Calculated properties

compound	space group	case	observed	functional	result
La2Ti2O7	-	(110)-oriented film, around 12 Å in thickness, indices relative to the ordered structure's axes, outermost O exchanged for S	-	HISS	calculated minimum vertical band gap 4.864 eV
Al2AsSb(11-20) surface	#156	6.3 Å thick layer	-	GGA-PBEsol	calculated minimum vertical band gap 0.601 eV
In4AlP2Sb3(010) surface	#44	8.8 Å thick layer	-	HSE	calculated minimum vertical band gap 0.984 eV
Cd2Zn3S2Te3(11-20) surface	#160	6.3 Å thick layer	-	HISS	calculated minimum vertical band gap 2.845 eV
RbHS	R3m	(11-20) surface, 12.9 Å film	-	HSE	calculated minimum vertical band gap 3.898 eV
Pb4SnSe2Te3	#12	-	-	HSE	calculated minimum vertical band gap 0.751 eV
Ga3AlN4(11-20) surface	#160	6.3 Å thick layer	Ga3AlN4 (alloy, P63mc): band gap = 3.95 eV (film, 106 nm, 300 K, spectroscopic ellipsometry)	HSEsol+SOC	calculated minimum vertical band gap 3.067 eV
MgHg2Se3(100) surface	#44	6.5 Å thick layer	-	EV93	calculated minimum vertical band gap 1.509 eV
Rb2PdH2	#139	-	-	HSE	calculated minimum vertical band gap 2.037 eV; hole eff. mass (directional harmonic avg.) 1.770 m₀
MgTl2SiSe4	I-42m	-	-	HSE	calculated minimum vertical band gap 1.307 eV
Al3B2P4As(010) surface	#8	7.1 Å thick layer	-	HSE	calculated minimum vertical band gap 1.718 eV
Mg2CdZn2S5	I-4m2	(100) surface, 3.9 Å film	-	r2SCAN+D3(BJ)-ATM	calculated minimum vertical band gap 3.125 eV
Ag2ZnIn2S5(010) surface	#8	4.0 Å thick layer	-	HSE	calculated minimum vertical band gap 2.428 eV
CuInTe2	#31	-	CuInTe2 (I-42d): band gap = 0.95 eV; CuInTe2 (I-42d): hole mass = 0.78 m_e (single crystal, density-of-states mass from hole concentration against temperature)	HSE	calculated minimum vertical band gap 0.337 eV; hole eff. mass (directional harmonic avg.) 0.394 m₀
MgCd2SSe2(11-20) surface	#156	3.9 Å thick layer	-	HSE	calculated minimum vertical band gap 2.933 eV
HgGaTeI	#156	2D sheet, 2-layer-thick film	-	r2SCAN+D3(BJ)	calculated minimum vertical band gap 1.315 eV
Ca2ZrO4(010) surface	#55	4.9 Å thick layer	-	r2SCAN+D3(BJ)-ATM	calculated minimum vertical band gap 3.978 eV
YAgSe2(100) surface	#113	16.6 Å thick layer	-	r²SCAN	calculated minimum vertical band gap 1.570 eV
Sr2ZnSb2	Cmc21	(100) surface, 9.2 Å film	-	GGA-PBEsol	calculated minimum vertical band gap 0.661 eV
SrSnS2(110) surface	#11	8.8 Å thick layer	-	HSE	calculated minimum vertical band gap 1.431 eV
Ba2TiSe4(100) surface	#139	4.9 Å thick layer	-	HSE	calculated minimum vertical band gap 1.821 eV
orthorhombic CsO4I	Pnma	-	-	HSE03+SOC	calculated minimum vertical band gap 4.557 eV
Cs2AgAuTe2	P-6m2	(11-20) surface, 7.1 Å film	-	GGA-PBEsol	calculated minimum vertical band gap 1.565 eV
1T-CaI2	-	2D sheet, 1L	-	HSE06+D3	calculated minimum vertical band gap 5.618 eV; hole eff. mass (directional harmonic avg.) 0.582 m₀
LaCoO3	Pnma	-	LaCoO3 (rhombohedral distorted perovskite, R-3c): band gap = 0.6 eV	HISS	calculated minimum vertical band gap 3.626 eV
Ca2SiS4	Fddd	-	-	GGA-PBEsol	calculated minimum vertical band gap 2.616 eV
K2Li3Br5(010) surface	#12	4.2 Å thick layer	-	GGA-PBEsol	calculated minimum vertical band gap 4.617 eV
CaMg2P2O8(10-11) surface	#147	3.8 Å thick layer	-	HISS	calculated minimum vertical band gap 7.136 eV
Rb2CuAuCl2Br4	#139	-	-	HSE	calculated minimum vertical band gap 0.862 eV; hole eff. mass (directional harmonic avg.) 0.283 m₀
AuGaSe2(101) surface	#84	4.4 Å thick layer	-	HSEsol	calculated minimum vertical band gap 3.004 eV
AgAlS2(100) surface	#33	13.2 Å thick layer	bulk AgAlS2 (I-42d): band gap = 3.13 eV (single crystal, room-temperature gap)	r²SCAN	calculated minimum vertical band gap 2.249 eV
In2S2Se(001) surface	#15	11.9 Å thick layer	-	HSE	calculated minimum vertical band gap 1.924 eV